hybrid DFT (HSE06) run on LuO₄Tm in P-1 (remark: 4f levels left out) finished: calculated electronic band gap = 5.39 eV
DFT (r2SCAN) run on Sc2MgC in P4/nmm finished: atomic volume = 18.4 Å^3/atom
DFT (r2SCAN) run on C₁₁Ta₉Zr₄ in P-3m1, dilute Cu dopant finished: enthalpy of solution of Cu = 2.20 eV, solution energy of Cu at the solubility limit = 2.20 eV, change in crystal volume on incorporating a single copper impurity = 8.6 Å^3, solution enthalpy difference (at saturation minus from the element) = 0.00 eV
r2SCAN+U run on CoHfO₃ in R-3 finished: formation energy = -2.75 eV atom⁻¹
DFT (r2SCAN) run on Al₂CuSc(110) slab in Fm-3m finished: surface energy per unit area = 0.86 J m-2
DFT (r2SCAN) run on As₄In₁₂Mg₅P₂₀Si₅Tl₂ in I-4 finished: atomic volume = 24.2 Å^3/atom
DFT (r2SCAN) run on NiIr3Zn4 in Im-3m finished: maximum on-site magnetic moment = 0.55 μB, magnetization = 0.07 T, absolute spin polarisation at the Fermi level = 11 %, energy by which FM order is favored over the best competing order = 9 meV per magnetic atom
DFT (r2SCAN) run on B2 MnV finished: atomic volume = 13.2 Å^3/atom; vs experiment: volume = 12.19 Å³/atom (diffraction)
evGW0 run on HfO₃Sn in R-3 finished: calculated electronic band gap = 4.30 eV
DFT (PBEsol) run on Ag₂O₆Os in P4₂/mnm finished: atomic volume = 11.9 Å^3/atom
hybrid DFT (HSE06) run on LiO₈Sb₃ in P2₁/c finished: calculated electronic band gap = 3.15 eV
r2SCANh run on KNbTe₂ in P6₃/mmc finished: net magnetic moment μ = 0.00 Bohr magnetons per atom
r2SCAN, against HSE06's band edges run on ordered Ge₀.₂₅Si₀.₇₅O₂ in P-4, N_{O} defect finished: donor ionization energy ΔED from the conduction band edge = 6.69 eV, acceptor CTL w.r.t. VBM = 3.85 eV, depth of the deepest N level = 3.17 eV
DFT (r2SCAN) run on WIr3 in Pmmn finished: formation energy = -0.34 eV atom⁻¹
DFT (r2SCAN) run on Be₁₀C₄MgN₂ in R-3m finished: atomic volume = 7.0 Å^3/atom
DFT (r2SCAN) run on Mg₂S₃Zn(010) slab in Cmc2₁ finished: surface energy per unit area = 0.58 J m-2
DFT (r2SCAN) run on CsHO in Cmc2₁ finished: atomic volume = 18.6 Å^3/atom
r2SCAN+U+rVV10 run on N₂NiO₆ in P3₂21 finished: maximum on-site magnetic moment = 1.69 μB, magnetization = 0.00 T, energy by which FM order is favored over the best competing order = -8 meV per magnetic atom
DFT (r2SCAN) run on Ge₅Sb₅Ti₄W(115) slab in Fmmm finished: vacuum work function = 4.04 eV
DFT (PBEsol) run on BBiInPd₆ in F-43m finished: net magnetic moment μ = 0.00 Bohr magnetons per atom
r2SCAN+rVV10 run on InLiS₅Zn₃ in I-4 finished: mass per unit volume = 3.88 g cm⁻³, cohesive energy = 3.48 eV atom⁻¹
DFT (r2SCAN) run on Ir₂O₄Tl in Pmmn, no spin finished: mass per unit volume = 9.93 g cm⁻³, cohesive energy = 4.69 eV atom⁻¹, density of states at the Fermi level = 0.529 per eV per atom
r2SCAN0 run on Mg₈O₃₂S₇U in Cmm2 finished: mass per unit volume = 3.63 g cm⁻³, decomposition energy ΔEd (compound minus competing phases) = 74 meV atom⁻¹
DFT (r2SCAN) run on Pd₄Tc₃ in P6₃/m finished: net magnetic moment μ = 0.00 Bohr magnetons per atom
hybrid DFT (HSE06) run on GeSiS4 in I-4 finished: atomic volume = 23.6 Å^3/atom
DFT (r2SCAN) run on Gd₂O₂Se₂V in R-3m finished: formation energy = -2.69 eV atom⁻¹
DFT (r2SCAN) run on N₂₄OP₁₂Zn₈ in P-43m finished: hole self-trapping energy = 1.06 eV, self-trapped hole (STH) level above Ev = 2.25 eV
DFT (r2SCAN) run on Hf₆N₈Ti in P-1 finished: formation energy = -1.89 eV atom⁻¹
DFT (r2SCAN) run on BN in P-6m2 finished: atomic volume = 9.3 Å^3/atom; vs experiment: BN (F-43m): volume = 5.91 Å³/atom (diffraction)
DFT (r2SCAN) run on ScSiTi in P-62m finished: net magnetic moment μ = 0.36 Bohr magnetons per atom
r2SCAN+rVV10 run on CsInSe2 in P2/m, no spin finished: atomic volume = 36.0 Å^3/atom
hybrid DFT (HSE06) run on Pd6AsS in Pmc21 finished: atomic volume = 15.7 Å^3/atom